| formula | space group | system | observed | theory | remark | result |
|---|---|---|---|---|---|---|
| Y₄As₃P | #221 | - | - | DFT-PBEsol | - | bulk modulus B 85 GPa |
| L12 MgAg₃ | #221 | - | volume = 17.34 Å³/atom (diffraction) | DFT-PBE | - | volume per atom 18.0 Å³ per atom |
| SiC | #156 | - | SiC (phase not stated): formation enthalpy = -66.98 kJ/mol, or -0.3471 eV/atom (298 K) | DFT-PBEsol | - | formation energy per atom -0.27 eV/atom |
| fluorite CdF₂ | #225 | under 5 GPa | CdF2 (Fm-3m) at ambient pressure: electron mass = 0.4 m_e | DFT-PBEsol | - | electron band mass 0.37 m₀ |
| Mo₂AsP | #187 | - | - | WC | - | density of states within about 0.2 eV of the Fermi energy 0.414 states/eV per atom; mean Fermi velocity ⟨vF⟩ 5.989 10⁵ m/s |
| AgCuSb2 | P-3m1 | - | - | DFT (r2SCAN) | without LO-TO splitting | highest phonon wavenumber at q = 0 (without LO–TO splitting) 171 1/cm |
| HfSiC₂ | #156 | uniaxial [11̄00] strain of -0.8% | - | SevenNet-0 (machine-learned potential) | - | energy relative to the unstrained structure 0.566 meV/atom; uniaxial tensile stress (negative in compression) -1.757 GPa |
| AgNO₃ | #167 | at the lattice parameters of NaNO₃ | - | DFT-PBEsol | - | directionally averaged hole effective mass (harmonic mean) 2.183 m₀ |
| Hf2TiSi3 | P-3m1 | - | - | PET-MAD-S 1.6 (machine-learned potential) | - | bulk modulus B 126 GPa |
| YCu | Pm-3m | - | formation enthalpy = -39 kJ/mol | LAK | - | formation energy per atom -0.22 eV/atom |
| SnSi3 | Fmm2 | - | - | DFT (r2SCAN) | - | longest Si–neighbour distance in the first coordination sphere 2.627 Å |
| GeSi₃ | #115 | ε_biax = +2.4% in the (110) plane | - | DFT (r2SCAN) | - | volume per atom 21.3 Å³ per atom |